First-principles data

compound; symmetry; system; functional; remark; result; observed
GeSi4C4Sn; Cm; -; PBEsol; -; density of states within about 0.4 eV of the Fermi energy 0.136 states/eV per atom; -
V2SnGeH2; Pmm2; -; AM05; -; "density of states within about 0.4 eV of the Fermi energy 0.619 states/eV per atom; enthalpy of mixing ΔH_mix from the P-6m2 end members VSnH and VGeH 33.86 meV/atom"; -
zinc-blende GaAs; F-43m; (110) surface, 6.1 Å film; HSE06@PBE; -; calculated Eg^dir 1.605 eV; bulk GaAs (zincblende, F-43m): band gap 1.42 eV (300 K, spectroscopic ellipsometry)
SnGeSeTe; R3m; (11-20) surface, 8.5 Å film; PBE; -; calculated E_gap 0.75 eV; -
Zr2CN; P-3m1; (10-10) surface, 8.4 Å film; PBE; -; surface energy σ 2.32 J m-2; -
W-Mo compound WMo; Cmmm; (010) surface, 4.5 Å film; PW91; doubtful; density of states within about 0.2 eV of the Fermi energy 1.022 states/eV per atom; -
ZnGeN2; R3m; (11-20) surface, 8.0 Å film; PBE+D3; -; calculated Eg^dir 0.479 eV; bulk ZnGeN2 (orthorhombic, Pna21): band gap 3.3 eV
Ge7Si; P3m1; P substituting for Si (P_Si), 1 in 4; PW91; doubtful: it includes the strain energy of another functional's geometry; substitutional energy 0.31 eV; -
niobium arsenide; I4_1md; Ti substituting for Nb (Ti_Nb), 1 in 18; PBEsol; doubtful; calculated HOMO-LUMO energy gap ΔEHL 0.000 eV; -
In3GaTe2Se2; P3m1; neutral missing In atom (V_In) (site 3 of 3), 32-atom cell; PBE+D3(BJ); -; "mean outward relaxation of the nearest neighbours around the defect -0.762 Å; maximum host-atom displacement 1.342 Å"; -
In2GaAlN4; P3m1; (11-20) surface, 6.7 Å film; TPSS; -; E_vac − E_CBM 4.36 eV; -
indium aluminum gallium phosphide (In6AlGaP8); Pm; -; r²SCAN; doubtful: it includes the strain energy of another functional's geometry; enthalpy of mixing ΔH_mix from the R3m end members In3AlP4 and In3GaP4 0.369 meV/atom; -
KYF4; -; (11-20) film, about 8 Å thick (on the ordered crystal's own axes), with Rb for the outermost K; PBE; -; "average nearest-neighbour interatomic distance 2.275 Å; distance between the outermost atomic planes 6.710 Å; substituent–host nearest-neighbor distance in the film 2.816 Å"; -
Mg-Al-Bi compound Mg14AlBi; P-6m2; neutral missing Mg atom (V_Mg) (next to 2 Al and 10 Mg), 32-atom cell, from the pure elements; PET-MAD-S 1.6 (machine-learned potential); -; formation energy 0.86 eV; -
2H-tungsten diselenide; -; neutral missing W atom (V_W), under +0.8% of biaxial strain in the (0001) plane, 24-atom cell; PBE; doubtful: the moment doesn't fit the electron count, so bands are partly filled on this k-mesh; "total magnetization of the cell 0.720 Bohr magnetons; highest spin magnetic moment among all atomic sites 0.151 Bohr magnetons"; -
Ba-Ag-Au-Bi compound Ba2AgAuBi2; P-6m2; -; LDA; doubtful; length of lattice vector c 9.025 Å; -
rock-salt silver(I) bromide; Fm-3m; (001) surface, 11.7 Å film; r²SCAN; -; ionization energy 5.78 eV; AgBr (Fm-3m): ionisation energy 6 eV (p-type)
Fe-Ni compound Fe7Ni; Im-3m; -; PBE; -; "density of states within about 0.4 eV of the Fermi energy 0.940 states/eV per atom; spin polarisation near the Fermi level -21.06 %; highest spin magnetic moment among all atomic sites 2.551 Bohr magnetons"; -
strontium fluoride; Pnma; (010) surface, 3.8 Å film; LDA; -; E_vac − E_CBM 1.89 eV; -
alpha-germanium monoselenide; -; 2D sheet, 4 layers; HSE06@PBE; -; E_vac − E_CBM 3.52 eV; GeSe (Pnma): electron affinity 4.27 eV (ionisation energy less the band gap)
rock-salt yttrium mononitride; -; (001) surface, 9.7 Å film; r²SCAN; -; E_vac − E_CBM 2.60 eV; -
bismuth(III) telluride; -; 2D sheet; PBE; -; calculated E_gap 0.93 eV; -
NaMgAs; P4/nmm; neutral As interstitial, 48-atom cell; r²SCAN; -; "total magnetization of the cell 1 Bohr magnetons; highest spin magnetic moment among all atomic sites 0.158 Bohr magnetons"; -
Rh-Co compound RhCo; C2/m; (100) surface, 8.3 Å film; PBEsol; -; magnetic moment 1.24 μB per atom; -